Calculations on Na6AsPS4Se4 (P1) (-1% equibiaxial strain in (001)) with PET-OMAD-S+D3(BJ) (machine-learned potential) yield a strain energy E_s of 0.678 meV per atom and a mean in-plane stress (negative in compression) of -0.542 GPa.
With DFT (PBEsol), we obtain for Cs2Cu2TiSe4 (P42/mcm) (at p = 2 GPa) a ΔV/V of -5.221 %.
Calculations on Ga7P4As2Sb (R3m) (uniaxial strain ∥ [0001]: +1.5%) with PET-OMAD-S+D3(BJ) (machine-learned potential) yield a mean atomic volume of 21.4 Å³ per atom.
With PBE+D3(BJ), we obtain for NbSn3S2Se6 (P3m1) a calculated density of 5.767 g/cm³, an average nearest-neighbor distance of 2.649 Å, an a of 3.707 Å, a lattice parameter c of 23.88 Å and a mean distance between the niobium site and the 6 closest atoms of 2.597 Å.
With PET-OMat-S (machine-learned potential), we obtain for WMo7 (P2/m) (remark: without LO-TO splitting) an ω_max(Γ) of 254 cm-1.
With r2SCAN meta-GGA, we obtain for lutetium pyrosilicate (Lu2Si2O7) (Fd-3m) ([110] axis strained by +1%, remaining dimensions unchanged) a strain energy E_s of 1.054 meV per atom and a uniaxial stress (tension positive) of 4.409 GPa.
Calculations on ZrTiSi4 (Amm2) with revPBE yield a mean atomic volume of 15.8 Å³ per atom.
In the lab, NbAs (tetragonal, I41md) shows a bulk modulus of 179.6 GPa (powder, 300 K, high-pressure XRD). With DFT (PBE), we obtain for NbAs (I41md) (on the lattice of NbP) a bulk modulus of 249 GPa.
In experiments on MgZn2 (P63/mmc), the volume is 16.23 Å³/atom (diffraction). With r2SCAN meta-GGA, we obtain for eta-MgZn2 a mean atomic volume of 16.0 Å³ per atom.
Calculations on SnGeSe2 (Pmc21) (uniaxial strain ∥ [100]: -4.5%) with DFT-LDA yield a mean atomic volume of 23.2 Å³ per atom.
Calculations on Ti2CCl2 (P-3m1) with DFT-LDA yield a mean atomic volume of 14.5 Å³ per atom.
Calculations on a two-dimensional structure of In2TeSe (biaxially strained in plane by +2%) with PBE+D3(BJ) yield a strain energy E_s of 5.567 meV per atom and an avg. in-plane σ_2D (tension > 0) of 1.128 N/m.
Experimentally, CdSe (F-43m) has a Young's modulus of 53 GPa (film, on GaSb (211)B substrate, nanoindentation). Experimentally, unstrained CdSe (P63mc) has a shear modulus of 15.29 GPa (polycrystal, 295 K, from pulse-echo speeds of sound). Calculations on cadmium selenide (CdSe) (F-43m) (keeping the CdS lattice) with optB88-vdW yield an arithmetic mean of the Voigt and Reuss shear moduli of 6.27 GPa, a Hill-averaged Young's modulus of 18.37 GPa, an elastic tensor component C11 of 88.82 GPa, an elastic tensor component C12 of 83.60 GPa and an elastic tensor component C44 of 11.13 GPa.
With PET-OMat-S (machine-learned potential), we obtain for Hf3ZrC2N2 (C2/m) (-2.4% biaxial strain in the (001) plane) a strain energy E_s of 24.44 meV per atom and a mean in-plane stress (negative in compression) of -13.86 GPa.
With HSE06 hybrid DFT, we obtain for a two-dimensional structure of HfSSe a calculated bandgap of 1.43 eV.
Calculations on BaSrHf2O6 (P4/mmm) (uniaxial strain ∥ [110]: +2%) with r2SCAN meta-GGA yield an average transverse strain of -0.489 %.
With DFT (PBEsol), we obtain for Pb2TiNbO6 (P4/mmm) (shear strain of +4.5% between the [100] and [001] directions) an average nearest-neighbor distance of 2.123 Å, a smallest first-neighbour distance of niobium of 1.991 Å and a longest Nb bond length in the first coordination shell of 2.004 Å.
With MACE-MPA-0 (machine-learned potential), we obtain for TiTaNbC3 (P3m1) an elastic tensor component C44 of 230.6 GPa, a ν_VRH of 0.236, a speed of sound (longitudinal, polycrystalline) of 8.069 km/s, a polycrystalline transverse sound velocity of 4.742 km/s and a Debye temperature (elastic) of 705.3 K.
Calculations on InGaAlSb3 (P63mc) with PET-OMat-S (machine-learned potential) (remark: without LO-TO splitting) yield an ω_max(Γ) of 306 cm-1.
Calculations on Nb3TiS8 (C2/m) with DFT (PBE) yield a density of states within about 0.4 eV of the Fermi energy of 0.534 states/eV per atom.
With DFT (PBE), we obtain for HfTiN (Pmn21) (+1.2% uniaxial strain along [010]) a calculated bandgap of 0.00 eV.
Calculations on WC-type niobium nitride ((0001)-plane biaxial strain: +3%, cell clamped out of plane) with DFT (PBEsol) yield a density of states within about 0.2 eV of the Fermi energy of 0.137 states/eV per atom, a strain energy E_s of 45.20 meV per atom and a mean in-plane stress (negative in compression) of 21.46 GPa.
When ZnInGaO4 (R-3m) is measured, the band gap is 3.5 eV (single crystal). With DFT (PBEsol), we obtain for indium gallium zinc oxide (ZnInGaO4) (R3m) a calculated min. direct gap of 1.172 eV.
As measured, CdTiO3 (orthorhombic, Pnma) has a density of 6.5 g/cm³ (298 K). Calculations on cadmium titanate (CdTiO3) (R32) with DFT (PBEsol) yield a calculated density of 5.871 g/cm³, an average nearest-neighbor distance of 2.008 Å, an a of 5.431 Å, a lattice parameter c of 13.84 Å and a mean distance between the titanium site and the 6 closest atoms of 1.979 Å.